Formula & Space group & System & Theory & Remark & Result & experimental value \\
\hline
SnCSi$_{10}$ & Cm, monoclinic & - & DFT-r2SCAN & - & electronic DOS in a window of about ±0.4 eV centered on the Fermi energy 0.077 states/eV per atom; ΔH$_{mix}$ relative to SnSi$_5$ (Amm2) and CSi$_5$ (Amm2) 6.388 meV/atom & - \\
TaNb2C3 & R32 & - & DFT-PBEsol & - & heat of formation -0.22 eV per atom & - \\
RbAsO3 & Pm-3m & - & DFT-PBEsol & - & compression modulus 119 GPa & - \\
ordered Ta$_{0.5}$Nb$_{0.5}$N & P$\bar{6}$m2, hexagonal & neutral antisite Ta on the Nb sublattice, simulation box of 36 atoms & DFT-PBEsol & - & mean radial displacement of the defect's first coordination shell (positive outward) -0.012 Å; max. displacement of host atoms 0.013 Å & - \\
ordered W$_{0.5}$Mo$_{0.5}$O$_3$ & Pm, monoclinic & isolated sheet, number of layers: 2 & HSE06@PBE & doubtful & ionisation energy 8.77 eV & - \\
1T'-MoTe$_2$ & - & isolated sheet, 1-layer-thick film & DFT (LDA) & - & E$_{vac}$ − E$_F$ 4.66 eV & MoTe2 (1T' (monoclinic), P21/m): work function = 4.5 eV (film, UPS) \\
KYS2 & R-3m & (11-20) surface, 4.1 Å film & revPBE & - & ionisation energy 5.21 eV & - \\
Ga4TeSe2S & P3m1 & - & DFT (LDA) & - & computed width of the largest electronic gap close to E$_F$ 0.444 eV; computed energy of the lowest unoccupied state relative to the highest occupied state 0.444 eV & - \\
Hf3CN2 & P-3m1 & P substituting for C, 1 in 4 & DFT-PBE & - & energy of substitution 1.82 eV & - \\
HFeSe$_2$ & Pnma, orthorhombic & - & SevenNet-0 (machine-learned potential) & - & min. optical phonon freq. at Γ (imag. as negative) 48.06 1/cm & - \\
ordered PbTe$_{0.125}$S$_{0.125}$Se$_{0.75}$ & P2/m, monoclinic & - & DFT-PBE & doubtful & electron effective mass 0.13 m0 & - \\
Ru$_3$Fe & P6$_3$/mmc, hexagonal & - & RPBE & - & electronic DOS in a window of about ±0.2 eV centered on the Fermi energy 0.876 states/eV per atom & - \\
AlB$_2$N$_2$P & Cm, monoclinic & - & SCAN & - & computed width of the largest electronic gap close to E$_F$ 0.895 eV; computed energy of the lowest unoccupied state relative to the highest occupied state 0.895 eV & - \\
BeCdSeTe(11$\bar{2}$0) surface & P3m1, trigonal & 6.2 Å slab & PBE+D3(BJ) & doubtful: it includes the strain energy of another functional's geometry & specific surface energy 0.50 J m⁻² & - \\
alpha-AlH$_3$ & - & - & PBE0@PBE & - & computed lowest direct bandgap 4.070 eV & optical gap = 3.72 eV (powder, UV-vis diffuse reflectance absorption edge) \\
VTa$_2$C$_3$ & I4/mmm, tetragonal & - & PET-OMat-S (machine-learned potential) & - & volume 10.6 Å^3/atom & - \\